DFT-PBEsol predicts that ordered Hf1.5Ti0.5Pt3 (#38) (biaxially strained by +0.5% in the (001) plane) has a cell volume per atom of 16.9 A^3/atom.
DFT-PBEsol gives Nb7Co (Pm-3) a cell volume per atom of 16.8 A^3/atom.
DFT-PBEsol gives RhNiCu2Al4 (Imm2) a cell volume per atom of 12.7 A^3/atom.
DFT (r2SCAN) predicts that CuZnSi2O6 (#146) has a cell volume per atom of 8.9 A^3/atom.
hybrid DFT (HSE06) gives manganese boride (Mn5B6) (#65) (without spin polarization) a cell volume per atom of 7.6 A^3/atom.
Experimentally, AgSbTe2 (P4/mmm) has a volume of 27.91 Å³/atom (293 K, diffraction). OFR2 predicts that AgSbTe2 (#65) has a cell volume per atom of 26.9 A^3/atom.
PET-MAD-S 1.6 (machine-learned potential) gives Cs2SeI6 (Fm-3m) a cell volume per atom of 43.6 A^3/atom.
PET-OMat-S (machine-learned potential) predicts that nickel magnesium arsenide (Ni5MgAs) (#123) has a cell volume per atom of 12.6 A^3/atom.
DFT (LDA) predicts that NiWAs2 (P63/mmc) has a cell volume per atom of 14.7 A^3/atom.
MS1 predicts that yttrium lutetium nitride (YLuN2) (#164) (under 12 GPa pressure) (remark: doubtful: the cell isn't fully relaxed) has a cell volume per atom of 13.2 A^3/atom.
DFT (r2SCAN) gives Gd2Ni2In intermetallic (#127) a cell volume per atom of 20.2 A^3/atom.
As measured, unstrained ZnSiO3 (C2/c) has a volume of 11.05 Å³/atom (diffraction). MS1 predicts that ZnSiO3 (#72) (uniaxially strained by -2% along [001]) has a cell volume per atom of 14.1 A^3/atom.
DFT (r2SCAN) gives RuCo4NiPt2 (R-3m) a cell volume per atom of 12.9 A^3/atom.
PET-OMat-S (machine-learned potential) predicts that MnIrNiAl intermetallic (#47) (remark: doubtful: it relaxed to a cell whose proportions differ from the given one's by over 8%) has a cell volume per atom of 13.2 A^3/atom.
As measured, GeTe (Fm-3m) at ambient pressure has a volume of 27.27 Å³/atom (diffraction). r2SCAN+rVV10 gives cubic GeTe (under 2 GPa pressure) a cell volume per atom of 25.3 A^3/atom.
DFT-PBEsol predicts that Fe6PtNi2 (P-3m1) has a cell volume per atom of 11.8 A^3/atom.
DFT-PBEsol gives Co2Rh2Y4BC (#139) (uniaxially strained by -1% along [001]) a cell volume per atom of 17.2 A^3/atom.
When VS (P63/mmc) is measured, the volume is 14.21 Å³/atom (diffraction). PET-OMat-S (machine-learned potential) predicts that NiAs-type VS has a cell volume per atom of 13.3 A^3/atom.
DFT-PBEsol gives GeSn3TeSe3 (#38) a cell volume per atom of 26.4 A^3/atom.
DFT-PBEsol gives samarium indium telluride (SmInTe2) (#166) a cell volume per atom of 32.5 A^3/atom.
rev-vdW-DF2 gives GaIn3TeSe2S (#1) a cell volume per atom of 29.5 A^3/atom.
PET-OMat-S (machine-learned potential) gives Ni8Zn intermetallic (#139) (uniaxially strained by +2% along [110]) a cell volume per atom of 11.1 A^3/atom.
DFT (r2SCAN) gives Ti3SnC2Se2 (#156) (under 4 GPa pressure) a cell volume per atom of 14.9 A^3/atom.
DFT-PBEsol predicts that yttrium molybdenum selenide (Y3MoSe6) (#148) has a cell volume per atom of 24.5 A^3/atom.
DFT-PBEsol predicts that yttrium lutetium phosphide (Y4LuP5) (#87) has a cell volume per atom of 21.6 A^3/atom.
r2SCAN+D3(BJ) gives ZrHf3S7Se (#156) a cell volume per atom of 22.7 A^3/atom.
DFT (r2SCAN) gives Tl3AsTe3 (#160) a cell volume per atom of 34.8 A^3/atom.
CHGNet 0.3.0 (machine-learned potential) predicts that lithium chromium bromide (Li2CrBr4) (#12) (biaxially strained by -0.8% in the (010) plane) has a cell volume per atom of 24.2 A^3/atom.
DFT (r2SCAN) gives Sc3Y3B2N8 (#160) a cell volume per atom of 11.1 A^3/atom.
DFT-PBEsol predicts that SnFeCaSrO6 (#216) has a cell volume per atom of 11.9 A^3/atom.
DFT-PBEsol gives zirconium nickel antimonide (ZrNi4Sb) (#216) (biaxially strained by -1.2% in the (001) plane) a cell volume per atom of 13.3 A^3/atom.
PET-OMat-S (machine-learned potential) predicts that copper zirconium telluride (Cu2ZrTe3) (#44) (under 2 GPa pressure) has a cell volume per atom of 28.1 A^3/atom.